Simulation summary

| formula | symmetry | system | functional | remark | result | measured |
|---|---|---|---|---|---|---|
| Al4NAs3 | Amm2 | - | DFT (PBEsol) | - | density of states within about 0.2 eV of the Fermi energy 0.125 states/eV per atom | - |
| Cr3Si-type V3Au | - | - | DFT (PBEsol) | - | density of states within about 0.2 eV of the Fermi energy 1.762 states/eV per atom | - |
| tetragonal CuNi3Al4 | P4/mmm | - | AM05 | - | density of states within about 0.2 eV of the Fermi energy 0.313 states/eV per atom | - |
| Zr2Fe | I4/mcm | +1.5% uniaxial strain along [100], other dimensions held | r2SCAN meta-GGA | - | density of states within about 0.2 eV of the Fermi energy 0.909 states/eV per atom; elastic strain energy 2.439 meV atom⁻¹; tension-positive uniaxial stress 2.650 GPa | - |
| BaFeO3 | Pm-3m | +0.75% shear strain between [001] and [110] | DFT (PBE) | - | density of states within about 0.2 eV of the Fermi energy 0.229 states/eV per atom; spin polarisation of the electronic states near the Fermi level -15.05 %; largest single-site spin moment (m_max) 2.811 μB; elastic strain energy 0.242 meV atom⁻¹; σ_shear 0.828 GPa | - |
| hexagonal Au2AlSn | P-6m2 | under uniaxial strain of -0.75% in the [0001] direction | PW91 | - | density of states within about 0.2 eV of the Fermi energy 0.294 states/eV per atom; mean Fermi velocity ⟨vF⟩ 10.50 10⁵ m/s; elastic strain energy 0.403 meV atom⁻¹; tension-positive uniaxial stress -0.830 GPa | - |
| hcp copper | P63/mmc | pressure: 9 GPa | r2SCAN meta-GGA | - | density of states within about 0.2 eV of the Fermi energy 0.291 states/eV per atom | - |
| Zn3Bi2 | Pn-3m | - | DFT (PBEsol) | - | density of states within about 0.2 eV of the Fermi energy 0.289 states/eV per atom | - |
| CsCl-type AgZn | - | - | DFT-LDA | - | density of states within about 0.2 eV of the Fermi energy 0.237 states/eV per atom; mean Fermi velocity ⟨vF⟩ 14.81 10⁵ m/s | - |
| body-centered cubic platinum | - | - | r2SCAN meta-GGA | - | density of states within about 0.2 eV of the Fermi energy 0.913 states/eV per atom; mean Fermi velocity ⟨vF⟩ 7.353 10⁵ m/s | - |
| rhombohedral WTiCAl | R3m | - | PW91 | - | density of states within about 0.2 eV of the Fermi energy 0.613 states/eV per atom; mean Fermi velocity ⟨vF⟩ 3.233 10⁵ m/s | - |
| orthorhombic ordered In0.75Ga0.25Bi | Pmm2 | (100) in-plane biaxial strain of +2.4%, no out-of-plane cell relaxation | DFT (PBEsol) | - | density of states within about 0.2 eV of the Fermi energy 0.302 states/eV per atom; elastic strain energy 8.266 meV atom⁻¹; mean biaxial stress (tension positive) 1.872 GPa | - |
| tetragonal Ta3Si5 | P4/mmm | pressure: 10 GPa | PW91 | - | density of states within about 0.2 eV of the Fermi energy 0.743 states/eV per atom | - |
| TiPtAl2 | Fm-3m | - | DFT (PBEsol) | - | density of states within about 0.2 eV of the Fermi energy 0.703 states/eV per atom; mean Fermi velocity ⟨vF⟩ 2.751 10⁵ m/s; spin polarisation of the electronic states near the Fermi level 61.66 %; shear modulus (VRH average) 58.82 GPa; E_VRH 156.4 GPa; C11 198.2 GPa | - |
| cubic Sr2MnMoO6 | Fm-3m | pressure: 4.5 GPa | DFT (PBE) | doubtful | density of states within about 0.2 eV of the Fermi energy 0.278 states/eV per atom; spin polarisation of the electronic states near the Fermi level -50.80 %; largest single-site spin moment (m_max) 1.978 μB | Sr2MnMoO6 (P21/c) at ambient pressure: ordered moment 4.17 μB (for Mn, 1.8 K, neutron powder diffraction) |
| trigonal ordered In0.5Ga0.5AlSe3 | P-3m1 | - | r2SCAN meta-GGA | - | density of states within about 0.2 eV of the Fermi energy 0.366 states/eV per atom | - |
| tetragonal CaPd2P2 | I4/mmm | - | optB88-vdW | - | density of states within about 0.2 eV of the Fermi energy 0.377 states/eV per atom | - |
| ferrous iodide | - | 2D slab, both in-plane lattice constants changed by +2.4% | RPBE | - | density of states within about 0.2 eV of the Fermi energy 1.476 states/eV per atom; spin polarisation of the electronic states near the Fermi level -100 %; largest single-site spin moment (m_max) 3.328 μB | - |
| tetragonal Li2Au | I4/mcm | - | DFT-LDA | - | density of states within about 0.2 eV of the Fermi energy 0.301 states/eV per atom | - |
| Cu2SeTe | - | sheet | AM05 | - | density of states within about 0.2 eV of the Fermi energy 0.500 states/eV per atom | - |
| tungsten disulphide | - | 2D slab, uniaxially strained by +1.5% along a shortest lattice vector | rSCAN | - | density of states within about 0.2 eV of the Fermi energy 0.284 states/eV per atom | - |
| IrPt2NiSi4 | Pm | - | DFT (PBE) | - | density of states within about 0.2 eV of the Fermi energy 0.246 states/eV per atom | - |
| orthorhombic ZrV3N4 | Cmmm | - | revPBE | not the ground state; doubtful | density of states within about 0.2 eV of the Fermi energy 0.688 states/eV per atom; spin polarisation of the electronic states near the Fermi level 36.54 %; largest single-site spin moment (m_max) 1.074 μB | - |
| tetragonal LuNi2Si2 | I4/mmm | - | DFT-LDA | - | density of states within about 0.2 eV of the Fermi energy 0.594 states/eV per atom | - |